HSE06 gives LiVP2O7 (P21) a theoretical bandgap energy of 3.32 eV.

HSE06 predicts that monoclinic Bi3Mg2Sr2 (C2/m, #12) has a theoretical bandgap energy of 0.47 eV.

HSE06 gives monoclinic NpCa2K3O6 (C2/m, #12) a theoretical bandgap energy of 3.12 eV.

r2SCAN gives rhombohedral perovskite NbKO3 a theoretical bandgap energy of 2.74 eV.

HSE06 predicts that rhombohedral UCsI6 (R-3, #148) has a theoretical bandgap energy of 1.87 eV.

r2SCAN predicts that monoclinic Y4SiAsS2 (P2/m, #10) has a theoretical bandgap energy of 0.00 eV.

r²SCAN+U predicts that monoclinic Li2FeCrP2O8 (P21/m, #11) has a theoretical bandgap energy of 1.70 eV.

HSE06 gives trigonal V2PtSrO8 (P-3m1, #164) a theoretical bandgap energy of 3.41 eV.

r2SCAN predicts that LaBS3 (P21/m) has a theoretical bandgap energy of 1.70 eV. As measured, LaBS3 (Pna21) has a band gap of 2.9 eV (powder, diffuse reflectance).

GW (G0W0@r²SCAN) predicts that tetragonal VNbO5 (P4/nmm, #129) has a theoretical bandgap energy of 3.40 eV.

HSE06 gives VW2Se2S4 (P3m1) a theoretical bandgap energy of 0.70 eV.

r2SCAN gives orthorhombic Ga9Ag2Sr3 (Immm, #71) a theoretical bandgap energy of 0.00 eV.